* CO2 (C2/c): DFT (PBE) volume per atom 8.0 Å³ per atom [measured: CO2 (Pa-3): volume 14.82 Å³/atom (150 K, diffraction)]
* W4S5Se3 (Pm, monoclinic), Pm configuration, 54% heteroatomic pairs: PBE+D3(BJ) volume per atom 18.4 Å³ per atom
* Mo-Al compound MoAl5 (P6322, hexagonal): r2SCAN meta-GGA volume per atom 15.1 Å³ per atom [measured: volume 15.43 Å³/atom (diffraction)]
* HfZrC2 (hafnium zirconium carbide) (R-3m, rhombohedral): DFT (PBEsol) volume per atom 12.5 Å³ per atom